- tetragonal TiFe₃Al₂ (No. 123), -2.4% equibiaxial strain in (001): MN15-L (remark: doubtful) magnetic moment 0.76 μB/atom
- tetragonal Rb₂VCl₂Br₄ (No. 139), ↑↑↓ spin order: rMS-RPBEl magnetic moment 0.04 μB/atom
- hexagonal ZrCo₅ (No. 191): DFT-PBEsol magnetic moment 1.04 μB/atom
- Ni2Cu3 (Immm): DFT-PBEsol magnetic moment 0.02 μB/atom
- CoNiCu (P3m1): DFT (r2SCAN) magnetic moment 0.81 μB/atom
- trigonal VW₂Se₄Te₂ (No. 156), keeping the TaW₂Se₄Te₂ lattice: r2SCAN+rVV10 magnetic moment 0.11 μB/atom
- fct CoPt: DFT (LDA) magnetic moment 1.02 μB/atom [experimental value: net moment 1.2 μB/atom]
- MgVI4 (C2/m), spins up-up-down: PBEsol+SOC magnetic moment 0.17 μB/atom